| Crystal | Symmetry | Theory | Bulk modulus [GPa] | experiment |
|---|---|---|---|---|
| Cu2HgSnTeS3 | Cm | r2SCAN+rVV10 | 67 | - |
| cubic HfTiW4 | F-43m | r²SCAN | 229 | - |
| tetragonal Ba10Bi4O3 | I4/mmm | r2SCAN+rVV10 | 39 | - |
| tetragonal Cs2SnTe5 | I4/mcm | r2SCAN+rVV10 | 19 | - |
| YHfSn | I4/mmm | r²SCAN | 81 | - |
| Cu2BS3 | Cmc21 | r²SCAN | 104 | - |
| CdAlBiTe | R3m | GGA-PBEsol | 42 | - |
| tetragonal Zr2Au | I4/mmm | r²SCAN | 128 | - |
| cubic La3PbN | Pm-3m | r2SCAN+rVV10 | 75 | - |
| trigonal Li2ThCl6 | P-31m | r²SCAN | 28 | - |
| NpBi3 | Pm-3m | r²SCAN | 57 | - |
| orthorhombic Sc7Al3 | Cmmm | r²SCAN | 68 | - |
| Sr2Zn3As2O2 | I4/mmm | r²SCAN | 75 | - |
| orthorhombic RbPbAsO4 | Pnma | r2SCAN+rVV10 | 32 | - |
| cubic SnS2 | Pa-3 | r2SCAN+rVV10 | 88 | SnS2 (berndtite, P-3m1): bulk modulus = 29 GPa (single crystal, isothermal, linear P-V fit to 5 GPa, static compression) |
| monoclinic InTaO4 | - | r²SCAN | 190 | bulk modulus = 179 GPa (powder, X-ray diffraction under pressure) |